{"formula": "KTaCl6", "sg": "P4/n", "xc": "r2SCAN+rVV10", "crystallographic density Dx [g/cm³]": 3.13, "decomposition energy ΔEd (compound minus competing phases) [meV atom⁻¹]": 14, "cohesive energy [eV atom⁻¹]": 3.99}
{"formula": "CaMnP2O7", "sg": "P-1", "xc": "a test of r2SCAN+U's magnetic order (no splitting calculated)", "mean AM spin splitting at the HSE06 level [eV]": 0.000}
{"formula": "CaMg₂P₂", "sg": "P3̄m1", "xc": "DFT (r2SCAN)", "modulus of rigidity [GPa]": 45.8, "elastic modulus [GPa]": 110}
{"formula": "AgMnO₂", "sg": "C2/m", "case": "double counting: following, kelvin: 600", "xc": "PBEsol+DMFT at 600 K", "proportion of states on the magnetic ions at that gap's poorer edge [%]": 44}
{"formula": "La₂P₂Y", "sg": "I4mm", "xc": "DFT (r2SCAN)", "magnetic moment per atom [μB/atom]": 0.0}
{"formula": "ReP2O7", "sg": "Pa-3", "xc": "DFT (r2SCAN)", "computed bandgap energy [eV]": 1.9}
{"formula": "FeO₆SbSr₂", "sg": "Cmmm", "xc": "r2SCAN+U", "largest atom-resolved magnetic moment [μ_B]": 3.91, "magnetic polarization J [T]": 0.00, "energy by which FM order is favored over the best competing order [meV per magnetic atom]": -192}
{"formula": "ClMoO₄Yb", "sg": "C2/m", "xc": "DFT (r2SCAN)", "E_f [eV atom⁻¹]": -2.5}
{"formula": "Cl₃GeK", "sg": "P2₁2₁2₁", "xc": "r2SCAN+rVV10", "crystallographic density Dx [g/cm³]": 2.66, "cohesive energy [eV atom⁻¹]": 3.31}
{"formula": "BiRbS₂", "sg": "R3̄m", "xc": "HSE06+D3", "V/N [Å3/atom]": 27}
{"formula": "Ni₃O₆V₂", "sg": "P1̄", "xc": "r2SCAN+U", "remark": "the magnetic order is undecided", "largest atom-resolved magnetic moment [μ_B]": 1.68}
{"formula": "CrVO3F", "sg": "Amm2", "xc": "r2SCAN+U fit to orders, mean field", "TC^MFA (total-energy mapping) [K]": 288}
{"formula": "Br₆PdV₂", "sg": "P3̄1m", "xc": "r2SCAN+U+rVV10", "energy of exfoliation [meV/Å^2]": 14.1}
{"formula": "F₅KMn", "sg": "P4/mmm", "xc": "DFT (r2SCAN)", "computed bandgap energy [eV]": 1.9}
{"formula": "CaPbSr", "sg": "Pnma", "xc": "r2SCAN+rVV10", "bulk modulus B0 [GPa]": 31}
{"formula": "AgBa₅Sb₃", "sg": "P6₃/mcm", "xc": "DFT (r2SCAN)", "crystallographic density Dx [g/cm³]": 5.38, "decomposition energy ΔEd (compound minus competing phases) [meV atom⁻¹]": 21, "cohesive energy [eV atom⁻¹]": 3.41}
{"formula": "NTi₂", "sg": "P3̄m1", "xc": "DFT (r2SCAN)", "V/N [Å3/atom]": 12, "experimental value": "NTi2 (I41/amd): volume 12.58 Å³/atom (diffraction)"}
{"formula": "BeLiSb", "sg": "P6₃mc", "xc": "hybrid DFT (HSE06)", "computed bandgap energy [eV]": 1.3}
{"formula": "Rb2CrCl4", "sg": "Cmce", "xc": "r2SCAN+U", "spin polarisation of the current along its most favourable direction [%]": 0.0, "maximum altermagnetic spin splitting [eV]": 0.00, "mean altermagnetic band splitting [eV]": 0.000, "energy gain of the most stable altermagnetic configuration over the lowest non-altermagnetic one [meV per magnetic atom]": -77.0}
{"formula": "V2O3F", "sg": "Amm2", "xc": "r2SCAN+U", "computed direct gap Eg^dir [eV]": 0.76}
{"formula": "F₄MnSn", "sg": "I4₁md", "xc": "PBE+U", "crystallographic density Dx [g/cm³]": 4.16}
{"formula": "VSb", "sg": "Cmcm", "case": "no spin", "xc": "DFT (r2SCAN)", "crystallographic density Dx [g/cm³]": 7.22, "cohesive energy [eV atom⁻¹]": 3.57, "density of states at the Fermi level [per eV per atom]": 1.382}
{"formula": "Ac₂F₂SeTe", "sg": "P4/nmm", "xc": "r2SCAN with spin-orbit coupling", "r2SCAN spin splitting at the valence band maximum [meV]": 0.000, "Rashba parameter at the VBM (r2SCAN) [eV Å]": 0.00, "spin splitting at the bottom of the conduction band with the r2SCAN meta-GGA [meV]": 0.000, "CBM Rashba splitting parameter calculated with r²SCAN [eV Å]": 0.00, "valley splitting at the valence band maximum (r2SCAN) [meV]": 0.000}
{"formula": "AsRuTe", "sg": "P2₁/c", "xc": "DFT (r2SCAN)", "magnetic moment per atom [μB/atom]": 0.0}
{"formula": "OsTa₂", "sg": "P3̄m1", "xc": "DFT (PBE)", "V/N [Å3/atom]": 17}
{"formula": "MnO₄Rb", "sg": "I4₁/a", "xc": "r2SCAN with spin-orbit coupling", "r2SCAN spin splitting at the valence band maximum [meV]": 0.000, "Rashba parameter at the VBM (r2SCAN) [eV Å]": 0.00, "spin splitting at the bottom of the conduction band with the r2SCAN meta-GGA [meV]": 0.000, "CBM Rashba splitting parameter calculated with r²SCAN [eV Å]": 0.00, "valley splitting at the valence band maximum (r2SCAN) [meV]": 0.000}
{"formula": "α-NO₂", "xc": "r2SCAN+rVV10", "magnetic moment per atom [μB/atom]": 0.0}
{"formula": "F₈ReTi", "sg": "Cmmm", "xc": "hybrid DFT (HSE06)", "E_f [eV atom⁻¹]": -2.8}
{"formula": "Cu₄Se₄Ti", "sg": "R3m", "xc": "DFT (PBE)", "E_f [eV atom⁻¹]": -0.5}
{"formula": "GeMoO₈Sm₂", "sg": "I4̄m2", "xc": "a learned potential, quasi-harmonic to first order, on a structure that the potential relaxed and DFT didn't", "axial thermal expansivity (1/c)(dc/dT) at 300 K from an ML potential [×10⁻⁶ K⁻¹]": 7.6}
{"formula": "GePPd₆Sb", "sg": "P6̄", "xc": "DFT (r2SCAN)", "crystallographic density Dx [g/cm³]": 10.24, "decomposition energy ΔEd (compound minus competing phases) [meV atom⁻¹]": 34, "cohesive energy [eV atom⁻¹]": 4.28, "density of states at the Fermi level [per eV per atom]": 0.47}
{"formula": "Ag₃CsS₂", "sg": "P3̄m1", "xc": "HSEsol", "computed bandgap energy [eV]": 2.9}